- intermetallic Zr4Ag3 (space group I4/mmm): DFT-HSE06 calculated Eg 0.0 eV
- L12 Co3V: HSEsol calculated Eg 0.0 eV
- CdCl2 (cadmium dichloride) (space group R-3m), isolated sheet, 2 layers: PBEsol+D3(BJ) calculated Eg 3.8 eV; vs observed: bulk CdCl2 (R-3m): band gap = 6.4 eV (single crystal, near-normal-incidence reflectance)
- B2 AlGd (110) (space group Pm-3m), 7.6 Å film: DFT-PBEsol calculated Eg 0.0 eV
- ZnCd4SeTe4 (010) (space group Cm), 4.5 Å film: DFT (LDA) calculated Eg 2.1 eV
- intermetallic Pd3Ag4 (100) (space group Immm), 5.6 Å film: DFT-HSE06 calculated Eg 0.0 eV
- cobalt silicide Co3Si (space group Cmcm), (001)-oriented surface, 10.9 Å film: DFT-HSE06 calculated Eg 0.0 eV; vs observed: bulk Co3Si (phase not stated): band gap = 0 eV (metallic, no gap)
- Mn4AlSnC2 (space group P-6m2): HISS (remark: not the ground state) calculated Eg 0.0 eV
- intermetallic TiTaNbRh (110) (space group F-43m), 6.7 Å film: GAM calculated Eg 0.0 eV
- Mo2C (molybdenum hemicarbide), (11-20) slab, about 10 Å thick, with Ti for the outermost Mo: DFT-r2SCAN calculated Eg 0.0 eV
- intermetallic Ti3TaMn2, (101) slab, about 11 Å thick (on the ordered crystal's own axes), with Re for the outermost Mn: DFT-HSE06 calculated Eg 0.0 eV
- InSbSe (space group Cm): PBEsol+D3(BJ) calculated Eg 0.9 eV
- platinum palladium telluride PtPd3Te8 (space group P-3m1), (10-10)-oriented surface, 10.5 Å film: DFT-PBEsol calculated Eg 0.0 eV
- intermetallic Ni4ZnAl (100) (space group C2/m), 15.3 Å film: HISS calculated Eg 0.0 eV
- LaTaGe (space group P4/nmm): DFT-HSE06 calculated Eg 0.0 eV
- rubidium chloride RbCl3 (space group P-1), (100)-oriented surface, 22.0 Å film: DFT-HSE06 calculated Eg 3.8 eV
- ScGeO, (100) slab, about 7 Å thick (on the ordered crystal's own axes): HISS calculated Eg 0.0 eV
- YSc4 (space group I4/mmm), (110) surface, 9.3 Å film: r2SCAN+SOC calculated Eg 0.0 eV
- intermetallic VMo2 (010) (space group Cmcm), 6.5 Å film: DFT-PBEsol calculated Eg 0.0 eV
- Ta2Pd (space group Fmmm): rev-vdW-DF2 calculated Eg 0.0 eV
- intermetallic Fe4PtNi, (110) slab, about 8 Å thick (on the ordered crystal's own axes), with Ru for the outermost Fe: PBEsol+DMFT calculated Eg 0.0 eV
- aluminum gallium boride Al3GaB8 (space group Fmmm): DFT-PBEsol calculated Eg 0.0 eV
- LiI (space group Fm-3m), (110) surface, 6.3 Å film: GW (G₀W₀@r2SCAN) calculated Eg 6.0 eV; vs observed: bulk LiI (Fm-3m): optical gap = 5.94 eV (lowest exciton peak)
- YRu2Ge2 (space group I4/mmm), (100) surface, 8.4 Å film: DFT-HSE06 calculated Eg 0.0 eV